Simulation summary

crystal & space group & system & method & remark & result & lab value \\
\hline
Bi2SbAsSe3Te3 & - & 2D slab & hybrid DFT (HSE06) & doubtful & electron affinity 4.63 eV & - \\
Li3V3S5Se & Cm & -1.5% biaxial strain in the (001) plane & DFT (PBE) & - & density of states within about 0.4 eV of the Fermi level 0.438 states/eV per atom & - \\
Ag2NiSn & Pm & - & DFT (PBEsol) & - & volume 16.3 Å³ per atom & - \\
Au7In3Sn2Bi3 & P3m1 & - & rev-vdW-DF2 & - & density of states within about 0.4 eV of the Fermi level 0.429 states/eV per atom & - \\
ZrWC2 & P-6m2 & -2% biaxial strain in the (0001) plane & DFT (PBEsol) & without LO-TO splitting & highest zone-center phonon 718 cm⁻¹ & - \\
MnFe2 & Fmmm & - & DFT (PBE) & - & density of states within about 0.2 eV of the Fermi level 1.145 states/eV per atom; mean Fermi velocity 3.019 10⁵ m/s; spin polarisation near the Fermi level 45.87 %; largest spin moment on one atom 2.155 μB & - \\
La2Ni12As7 & P-6 & - & DFT (PBE) & - & volume 14.4 Å³ per atom & - \\
HfSi4C5 & I-4 & - & DFT (PBE) & - & electron effective mass 1.42 electron masses & - \\
SnSeTe & - & 2D slab & DFT (PBEsol) & - & mean distance to the nearest neighbour 2.795 Å; height between the outermost atoms 3.393 Å; lattice constant a 3.905 Å; mean distance from the Sn site to its 6 nearest neighbours 2.824 Å & - \\
β-GaS & - & (0001)-plane biaxial strain: +3% & DFT-LDA & - & volume 21.5 Å³ per atom & unstrained GaS (P63/mmc): volume 21.57 Å³/atom (diffraction) \\
NaTiNCl & R3m & - & DFT (PBEsol) & - & formation energy -1.27 eV per atom & - \\
Pt2GeSi & Pmc21 & - & DFT (PBE) & without LO-TO splitting & highest zone-center phonon 377 cm⁻¹ & - \\
SnSi4C2Ge3 & Cm & uniaxially strained by +1% along [001] & PET-OMat-S (machine-learned potential) & - & volume 17.4 Å³ per atom & - \\
Ta2W2CN3 & Imm2 & +2.4% axial strain along [100] at fixed cross-section & SevenNet-0 (machine-learned potential) & - & energy relative to the unstrained cell 9.084 meV/atom; uniaxial stress, positive in tension 10.86 GPa & - \\
CdScInO4 & R3m & +3% axial strain along [0001] at fixed cross-section & PBE0 & - & calculated band gap 3.11 eV & - \\
Cu3Se2 & P4mm & - & WC & - & density of states within about 0.2 eV of the Fermi level 0.496 states/eV per atom & - \\
cubic perovskite RbGeBr3 & - & - & DFT (PBEsol) & - & density 4.126 g/cm³; mean distance to the nearest neighbour 2.940 Å; lattice constant a 5.430 Å; mean distance from the Ge site to its 6 nearest neighbours 2.715 Å & - \\
ordered Sn0.5Si0.5O2 & Cmmm & +1.6% axial strain along [100] at fixed cross-section & DFT (PBEsol) & - & energy relative to the unstrained cell 3.678 meV/atom; uniaxial stress, positive in tension 7.838 GPa & - \\
InGa4As5 & R3m & at 8 GPa & DFT (PBEsol) & - & hole mass (harmonic mean over directions) 0.135 m_e & - \\
Cs2S & Pnma & - & DFT (PBEsol) & doubtful & hole mass (harmonic mean over directions) 1.728 m_e & - \\
SnVGe2 & P-4m2 & - & PET-OMat-S (machine-learned potential) & without LO-TO splitting & highest zone-center phonon 291 cm⁻¹ & - \\
Ti2HfCN2 & I4/mmm & - & DFT (PBE) & - & density of states within about 0.2 eV of the Fermi level 0.381 states/eV per atom & - \\
ordered W0.5Mo0.5N & Pmm2 & - & SevenNet-0 (machine-learned potential) & - & bulk modulus 335 GPa & - \\
InAlGa2O6 & Cm & uniaxially strained by +1.2% along [100] & DFT (r2SCAN) & - & lattice constant a 11.57 Å; lattice constant b 3.051 Å; lattice constant c 6.337 Å; density 5.831 g/cm³; mean distance to the nearest neighbour 1.886 Å; shortest distance from In to its first shell of neighbours 2.015 Å & - \\